Calculated properties

vdW-DF3-opt1 run on HfNbW2N4 in P3m1, trigonal (remark: doubtful: it includes the strain energy of another functional's geometry) finished: ΔHf = -0.90 eV/atom
vdW-DF2 run on AlB4N5 in I-4, tetragonal finished: hole effective mass (harmonic mean over directions) = 0.626 m0
DFT-r2SCAN run on TiO2(B) in C2/m, +0.75% shear strain between [001] and [010] finished: calculated smallest valence-to-conduction band gap at the same k-point = 3.400 eV [expt.: unstrained TiO2 (anatase, I41/amd): smallest direct gap 3.98 eV (experiment quoted from earlier work)]
DFT-HSE06 run on BaAuIn5 in P4/mmm, tetragonal finished: calculated bandgap energy = 0.00 eV